DFT results

DFT (PBE) gives ordered Ge0.2Si0.8C (I-4m2, #119) (+1.6% equibiaxial strain in (001)) a V/N of 11 Å³/atom.
PBE+D4 predicts that InAgO (indium silver oxide) (Cmme, #67) (P = 15 GPa) has a V/N of 15 Å³/atom.
DFT (PBE) gives intermetallic TaWCo6 (P4/mmm, #123) (-1.2% axial strain in the [110] direction) a mean density of states in a window of roughly ±0.2 eV centred on EF of 0.910 states/eV per atom, a spin polarization near the Fermi level of 10.13 %, a highest spin magnetic moment among all atomic sites of 0.213 μ_B, an E_strain of 2.208 meV/atom and a uniaxial stress σ (positive in tension) of -4.883 GPa.
DFT (PBEsol) predicts that ZrW3TiC5 (zirconium tungsten titanium carbide) (R3m, #160) (+1.2% equibiaxial strain in (0001)) has an out-of-plane strain normal to (0001) of -1.033 %.
r2SCAN meta-GGA gives AsCdClZn (R3m, #160) (remark: doubtful: it includes the strain energy of another functional's geometry) a ΔEf of -0.4 eV/atom.
WC predicts that intermetallic Rh2Ni3Al10 (P4/mmm, #123) has a mean density of states in a window of roughly ±0.4 eV centred on EF of 0.413 states/eV per atom.
revPBE predicts that Zr3Si3N8 (P-6) (-0.8% biaxial strain in the (0001) plane) has a calculated energy gap of 2.1 eV.
DFT (PBEsol) gives HfSnO4 (hafnium tin oxide) (R-3m, #166) a lattice constant a of 3.543 Å, a c-axis length of 35.87 Å, a density of 9.227 g/cc, a ⟨dNN⟩ of 2.180 Å and a shortest interatomic distance involving Sn of 2.181 Å.
r2SCAN meta-GGA gives rhombohedral Bi (R-3m, #166) (-1.5% (0001) biaxial strain, out-of-plane dimension fixed) a min. optical phonon freq. at Γ (imag. as negative) of 90.63 cm-1.
PBE+U gives Ba3NiRuO6 (barium nickel ruthenium oxide) (C2/c, #15) a ΔEf of -2.3 eV/atom.
r2SCAN meta-GGA predicts that hexagonal LiO (P63/mmc, #194) (-0.5% axial strain in the [11-20] direction) has a calculated energy gap of 2.7 eV. Experimentally, unstrained LiO (P63/mmc) has an optical gap of 3.0 eV (powder, 295 K, UV/Vis diffuse reflectance).
r2SCAN meta-GGA predicts that Hg2AuBi (F-43m) has a V/N of 24 Å³/atom.
HSE06@PBE gives ZrSnO4 (zirconium tin oxide) (C2, #5) (+0.5% equibiaxial strain in (001)) a calculated minimum direct band gap of 4.347 eV.
r2SCAN meta-GGA predicts that Ga2In2SeTe3 (Fmm2, #42) has a CBM effective mass of 0.20 m_0.
PET-OMat-S (machine-learned potential) gives Ag2Mn3VO8 (silver manganese vanadium oxide) (R-3m, #166) (remark: without LO-TO splitting) a highest optical phonon frequency at Γ of 579 cm-1.
DFT (PBE) predicts that MgCu3O4 (magnesium copper oxide) (Pm, #6) has a mean density of states in a window of roughly ±0.2 eV centred on EF of 0.779 states/eV per atom.
DFT (PBEsol) gives Ta3NbO10 (Amm2) a V/N of 17 Å³/atom.
DFT (PBEsol) gives R-Nb2O5 (+2% axial strain along [100] at fixed cross-section) a CBM effective mass of 0.58 m_0. As measured, Nb2O5 (α) has an electron mass of 4 m_e (oxygen-deficient, n-type, Seebeck effect).
HSE06@PBE gives alpha-NaS (+1% equibiaxial strain in (0001)) a calculated minimum direct band gap of 2.825 eV.
PET-MAD-S 1.6 (machine-learned potential) predicts that ordered Sc0.6Al0.4N (R-3m, #166) (-1% axial strain in the [0001] direction) has a V/N of 10 Å³/atom.
DFT (PBEsol) predicts that AuGaO2 (P63/mmc) (remark: doubtful: it includes the strain energy of another functional's geometry) has a ΔEf of -1.2 eV/atom.
DFT (PBE) gives LaFePtGe2 (I-4m2) a ΔEf of -0.7 eV/atom.
DFT (PBE) gives Bi2FeAlO6 (bismuth iron aluminum oxide) (R3, #146) (remark: not the ground state; doubtful) a hole eff. mass (directional harmonic avg.) of 5.342 m_0.
PET-OMAD-S (machine-learned potential) gives LiPSe2 (Cc) a V/N of 20 Å³/atom.
DFT (PBEsol) gives Li2FeCoO4 (lithium iron cobalt oxide) (C2/m, #12) a shortest interatomic distance involving Co of 1.921 Å.
DFT (PBE) predicts that GaAl2Sb3 (gallium aluminum antimonide) (P3m1, #156) (+1.2% axial strain in the [0001] direction) (remark: without LO-TO splitting) has a highest optical phonon frequency at Γ of 309 cm-1.
DFT (PBEsol) gives BiIn3O6 (bismuth indium oxide) (R3, #146) (+1% equibiaxial strain in (11-20)) a c-axis length of 14.88 Å, a density of 7.855 g/cc, a ⟨dNN⟩ of 2.164 Å, a smallest first-neighbour distance of oxygen of 2.123 Å, a longest center-to-vertex distance in the O coordination polyhedron of 2.449 Å and an out-of-plane strain normal to (11-20) of -0.991 %.
DFT (PBE) predicts that Ba2ZrSnO6 (barium zirconium tin oxide) (P4/mmm, #123) has a calculated energy gap of 2.4 eV. Experiment gives BaZr0.5Sn0.5O3 (alloy, Pm-3m) a band gap of 4.2 eV (UV-vis diffuse reflectance at room temperature).
DFT (PBEsol) gives In2AsSb (Pmm2) a ΔEf of 0.0 eV/atom.
SevenNet-l3i5 (machine-learned potential) gives CNZr2 (P4/mmm, #123) (+1.2% equibiaxial strain in (001)) an E_strain of 5.404 meV/atom and an average in-plane stress (tensile positive) of 5.474 GPa.
DFT (PBE) gives Tm6Ni2Sb (Immm) a V/N of 24 Å³/atom.
AM05 predicts that NbN (Fm-3m) has a V/N of 11 Å³/atom. Experimentally, NbN (Fm-3m) has a volume of 10.52 Å³/atom (diffraction).